DFT results

We ran HSE06 hybrid DFT on Li$_{4}$H(NH$_{2}$)$_{3}$ in C2 and found that its calculated minimum direct band gap is 5.61 eV, its crystal density is 1.02 g cm⁻³ and its decomposition energy ΔE$_{d}$ (compound minus competing phases) is 15 meV per atom.
When YVO4 (I41/amd) is measured, the band gap is 3.8 eV. We ran HSE06 hybrid DFT on zircon-type yttrium vanadate and found that its calculated minimum direct band gap is 4.49 eV.
Experiment gives CaY2S4 (Pnma) a density of 3.48 g/cm³ (Yb3S4 type, low-temperature modification, X-ray). We ran HSE06 hybrid DFT on CaY$_{2}$S$_{4}$ in Pnma and found that its calculated minimum direct band gap is 2.46 eV, its crystal density is 3.47 g cm⁻³ and its decomposition energy ΔE$_{d}$ (compound minus competing phases) is 4 meV per atom.
When Ra$_{2}$HgWO$_{6}$ in R$\bar{3}$ is calculated with r²SCANh, the calculated minimum direct band gap is 3.99 eV, the crystal density is 10.00 g cm⁻³ and the decomposition energy ΔE$_{d}$ (compound minus competing phases) is 34 meV per atom.
In the lab, LiInSe2 (Pna21) shows a band gap of 2.85 eV. When LISe in P$\bar{4}$2c is calculated with HSE06 hybrid DFT, the calculated minimum direct band gap is 2.30 eV.
When CsAu$_{3}$S$_{2}$ in P$\bar{3}$m1 is calculated with r²SCAN+rVV10, the calculated minimum direct band gap is 2.18 eV.
We ran HSE06 hybrid DFT on YbZrO$_{3}$ in Pnma and found that its calculated minimum direct band gap is 1.82 eV.
We ran r²SCANh on Y$_{2}$PH$_{3}$ in P$\bar{3}$m1 and found that its calculated minimum direct band gap is 2.08 eV and its crystal density is 4.43 g cm⁻³.
We ran HSE06 hybrid DFT on tetragonal AlLiNa4Se4 in I-4, #82 and found that its calculated minimum direct band gap is 3.15 eV.
In experiments on GaAlO3 (alloy, R-3c), the band gap is 6.45 eV (film, XPS energy-loss onset). We ran HSE06 hybrid DFT on GaAlO$_{3}$ in R3c and found that its calculated minimum direct band gap is 5.97 eV.
We ran r2SCAN meta-GGA on Cs$_{2}$Li$_{2}$TiO$_{4}$ in P$\bar{1}$ and found that its calculated minimum direct band gap is 4.83 eV.
We ran HSE06 hybrid DFT on Ca2TiGeO6 in R-3 and found that its calculated minimum direct band gap is 4.91 eV, its crystal density is 4.60 g cm⁻³ and its decomposition energy ΔE$_{d}$ (compound minus competing phases) is 40 meV per atom.
In experiments on LiBF4 (orthorhombic), the density is 1.967 g/cm³. When lithium fluoroborate in Cmcm is calculated with PBE0, the calculated minimum direct band gap is 11.63 eV, the crystal density is 2.31 g cm⁻³ and the decomposition energy ΔE$_{d}$ (compound minus competing phases) is 22 meV per atom.
We ran HSE06 hybrid DFT on Pb$_{3}$Bi$_{2}$Te$_{6}$ in R$\bar{3}$m and found that its calculated minimum direct band gap is 0.90 eV.
We ran DFT (PBE) on Na$_{2}$AuSb in Cmcm and found that its calculated minimum direct band gap is 0.34 eV.
We ran HSE06 hybrid DFT on NaSrP in P6$_{3}$/mmc and found that its calculated minimum direct band gap is 1.92 eV, its crystal density is 3.11 g cm⁻³ and its decomposition energy ΔE$_{d}$ (compound minus competing phases) is 86 meV per atom.
When rhenium tetraphosphide in Pbca is calculated with HSE06 hybrid DFT, the calculated minimum direct band gap is 1.49 eV and the calculated E$_{g}$ (with SOC) is 1.39 eV.
When KMnSb in P4/nmm is calculated with r²SCAN+rVV10, the calculated minimum direct band gap is 1.24 eV.
When Mg$_{3}$TeSe$_{2}$ in R3m is calculated with HSEsol, the calculated minimum direct band gap is 2.55 eV, the crystal density is 3.53 g cm⁻³ and the decomposition energy ΔE$_{d}$ (compound minus competing phases) is 37 meV per atom.
When MgMoO$_{4}$·H$_{2}$O in P$\bar{1}$ is calculated with DFT (PBE), the calculated minimum direct band gap is 4.13 eV.
When Ba$_{2}$OSe in R$\bar{3}$m is calculated with HSE06 hybrid DFT, the calculated minimum direct band gap is 2.89 eV.
We ran DFT (PBE) on CoPtF$_{6}$ in R$\bar{3}$ and found that its calculated minimum direct band gap is 0.69 eV.
When LuZnPSe in P6$_{3}$mc is calculated with HSE06 hybrid DFT, the calculated minimum direct band gap is 2.85 eV.
When LiAlSe2 (Pna21) is measured, the band gap is 3.6 eV (powder, optical band gap). We ran HSE06 hybrid DFT on lithium aluminum diselenide in I$\bar{4}$2d and found that its calculated minimum direct band gap is 4.00 eV, its crystal density is 3.41 g cm⁻³ and its decomposition energy ΔE$_{d}$ (compound minus competing phases) is -91 meV per atom.